Computed values

* BiInCo4 (space group P-6m2, #187): GGA-PBE density 10.48 g/cm³, mean distance to the nearest neighbour 2.500 Å, lattice constant a 4.397 Å, lattice constant c 5.296 Å, mean distance from the In site to its 11 nearest neighbours 2.708 Å
* Ca2H3AsO6 (space group P-62m, #189): r²SCAN density 3.240 g/cm³, mean distance to the nearest neighbour 1.444 Å, lattice constant a 6.599 Å, lattice constant c 3.453 Å
* ScTaSiGe (space group Pmc21): GGA-PBEsol density 8.240 g/cm³, mean distance to the nearest neighbour 2.565 Å, lattice constant a 3.784 Å, lattice constant b 5.150 Å, lattice constant c 6.755 Å, mean distance from the Ta site to its 7 nearest neighbours 2.717 Å
* WO2Cl (space group P4/mmm, #123): LDA density 6.237 g/cm³, mean distance to the nearest neighbour 2.001 Å
* Ru2Co2Ni (space group R3m): GGA-PBEsol density 10.63 g/cm³, mean distance to the nearest neighbour 2.493 Å, lattice constant a 2.583 Å, lattice constant c 30.70 Å, mean distance from the Ru site to its 12 nearest neighbours 2.591 Å
* NbTiN2 (space group P4/mmm, #123): GGA-PBE density 6.834 g/cm³, mean distance to the nearest neighbour 2.126 Å, lattice constant a 3.080 Å, lattice constant c 12.97 Å, mean distance from the Nb site to its 6 nearest neighbours 2.189 Å
* Nb4WC5 (space group R-3m): GGA-PBEsol density 9.426 g/cm³, mean distance to the nearest neighbour 2.203 Å, lattice constant a 3.128 Å, lattice constant c 38.40 Å, mean distance from the Nb site to its 6 nearest neighbours 2.222 Å
* antifluorite Cu2Se (space group Fm-3m): GGA-PBE density 6.837 g/cm³, mean distance to the nearest neighbour 2.533 Å, lattice constant a 5.850 Å, mean distance from the Se site to its 8 nearest neighbours 2.533 Å; vs measured: density 6.8 g/cm³ (α), a = 5.84 Å (fluorite type, cation positions deviate slightly from fluorite)
* HfSi4CGe4 (space group R3m): rev-vdW-DF2 density 5.063 g/cm³, mean distance to the nearest neighbour 2.265 Å, lattice constant a 3.722 Å, lattice constant c 48.67 Å, mean distance from the Hf site to its first shell of neighbours 2.067 Å
* Ge2ZrSiO6 (space group Pmm2): GGA-PBEsol density 4.934 g/cm³, mean distance to the nearest neighbour 1.862 Å, lattice constant a 3.807 Å, lattice constant b 7.170 Å, lattice constant c 4.446 Å, mean distance from the Si site to its 5 nearest neighbours 1.785 Å
* Ni2Fe3Mn3 (space group P4mm, #99): GGA-PBEsol (remark: doubtful) density 8.956 g/cm³, mean distance to the nearest neighbour 2.421 Å, lattice constant a 3.453 Å, lattice constant c 6.995 Å, mean distance from the Fe site to its 12 nearest neighbours 2.459 Å
* weberite-type TaY3O7 (space group C222_1, #20): GGA-PBEsol density 6.447 g/cm³, mean distance to the nearest neighbour 2.089 Å, lattice constant a 7.468 Å, lattice constant b 10.44 Å, lattice constant c 7.398 Å, mean distance from the Y site to its first shell of neighbours 2.319 Å; vs measured: a = 7.424, b = 10.476, c = 7.452 Å (diffraction, on the paper's own axes)